First-principles data

formula, symmetry, system, method, result, measured
ZrTi₂CrC₄, "C2/m, no. 12", ε_biax = +1% in the (001) plane, PBEsol, cell length a 10.26 Å; unit cell dimension b 3.118 Å; unit cell dimension c 5.256 Å; mass per unit volume 5.748 g/cm^3; average nearest-neighbour interatomic distance 2.137 Å; minimum first-shell coordination distance d_min of Ti 2.114 Å, -
GaAl₂N₃, "P3m1, no. 156", -, PBEsol, cell length a 3.136 Å; unit cell dimension c 15.17 Å; mass per unit volume 4.261 g/cm^3; average nearest-neighbour interatomic distance 1.906 Å; minimum first-shell coordination distance d_min of Al 1.899 Å; d_max from Al to its first coordination shell 1.903 Å, -
ZrSn₃S₈, -, two-dimensional structure, r2SCAN, cell length a 3.670 Å; unit cell dimension b 12.79 Å; average nearest-neighbour interatomic distance 2.567 Å; out-of-plane distance between the outermost atoms 2.978 Å; minimum first-shell coordination distance d_min of Zr 2.566 Å; d_max from Zr to its first coordination shell 2.618 Å, -
LiFeNbO₄, "Imma, no. 74", "ε_[100] = -1.2%, uniaxial", LDA, cell length a 5.737 Å; unit cell dimension b 6.087 Å; unit cell dimension c 8.532 Å; mass per unit volume 4.898 g/cm^3; average nearest-neighbour interatomic distance 1.972 Å; minimum first-shell coordination distance d_min of Li 1.959 Å, -
FeCoO₂, "P3m1, no. 156", -, PBEsol, cell length a 3.056 Å; unit cell dimension c 13.87 Å; mass per unit volume 6.517 g/cm^3; average nearest-neighbour interatomic distance 2.100 Å; minimum first-shell coordination distance d_min of Co 2.088 Å; d_max from Co to its first coordination shell 2.120 Å, -
Ba2ZrTiO6, P4/mmm, +1.6% uniaxial strain along [001], PBE, cell length a 5.801 Å; unit cell dimension c 4.221 Å; mass per unit volume 5.959 g/cm^3; average nearest-neighbour interatomic distance 2.207 Å; minimum first-shell coordination distance d_min of Ba 2.901 Å; d_max from Ba to its first coordination shell 2.944 Å, -
MgCo₆Ge₆, "P6/mmm, no. 191", -, PBEsol, cell length a 4.993 Å; unit cell dimension c 7.624 Å; mass per unit volume 8.208 g/cm^3; average nearest-neighbour interatomic distance 2.417 Å, "a = 5.071, c = 7.745 Å (diffraction)"
Ag₂PbGeTe₄, "Ama2, no. 40", ε_biax = -1.6% in the (001) plane, r2SCAN, cell length a 11.01 Å; unit cell dimension b 11.26 Å; unit cell dimension c 8.056 Å; mass per unit volume 6.688 g/cm^3; average nearest-neighbour interatomic distance 2.702 Å; minimum first-shell coordination distance d_min of Pb 3.158 Å, -
HfZr3O8, Pmm2, -0.8% uniaxial strain along [010], PBEsol, cell length a 3.596 Å; unit cell dimension b 7.098 Å; unit cell dimension c 5.169 Å; mass per unit volume 7.303 g/cm^3; average nearest-neighbour interatomic distance 2.067 Å; minimum first-shell coordination distance d_min of O 2.055 Å, -
A15 Mo₃Pt, "Pm-3n, no. 223", -, PBEsol, cell length a 4.958 Å; mass per unit volume 13.16 g/cm^3; average nearest-neighbour interatomic distance 2.552 Å; minimum first-shell coordination distance d_min of Mo 2.479 Å; d_max from Mo to its first coordination shell 3.036 Å, a = 4.987 Å (diffraction)
AuCuSn₂, "Imm2, no. 44", "ε_[010] = -0.5%, uniaxial", PBEsol, cell length a 4.279 Å; unit cell dimension b 10.44 Å; unit cell dimension c 7.309 Å; mass per unit volume 10.13 g/cm^3; average nearest-neighbour interatomic distance 2.634 Å; minimum first-shell coordination distance d_min of Cu 2.458 Å, -
rock-salt silver monochloride, -, at a pressure of 2 GPa, r2SCAN, cell length a 5.476 Å; mass per unit volume 5.797 g/cm^3; average nearest-neighbour interatomic distance 2.738 Å; minimum first-shell coordination distance d_min of Ag 2.738 Å; d_max from Ag to its first coordination shell 2.738 Å; volume change -3.488 %, "AgCl (Fm-3m) at ambient pressure: a = 5.55 Å (298 K); AgCl (face centered cubic, Fm-3m) at ambient pressure: density = 5.56 g/cm³"
ordered Sn₀.₂₅Si₀.₇₅, "P-4m2, no. 115", "ε_[110] = +1.5%, uniaxial", PBE, cell length a 4.083 Å; unit cell dimension c 5.766 Å; mass per unit volume 3.507 g/cm^3; average nearest-neighbour interatomic distance 2.460 Å; minimum first-shell coordination distance d_min of Si 2.418 Å; d_max from Si to its first coordination shell 2.586 Å, -
MnFe₂Ni₃, "Pmma, no. 51", "ε_[001] = +1.5%, uniaxial", PBE, cell length a 5.026 Å; unit cell dimension b 2.509 Å; unit cell dimension c 10.88 Å; mass per unit volume 8.295 g/cm^3; average nearest-neighbour interatomic distance 2.505 Å; minimum first-shell coordination distance d_min of Mn 2.509 Å, -
PbSiCSn, P3m1, -, rev-vdW-DF2, cell length a 3.311 Å; unit cell dimension c 17.61 Å; mass per unit volume 7.273 g/cm^3; average nearest-neighbour interatomic distance 2.389 Å, -
AgCuCl2, P3m1, -, PBE, cell length a 3.938 Å; unit cell dimension c 6.913 Å; mass per unit volume 4.334 g/cm^3; average nearest-neighbour interatomic distance 2.392 Å; minimum first-shell coordination distance d_min of Cu 2.311 Å; d_max from Cu to its first coordination shell 2.391 Å, -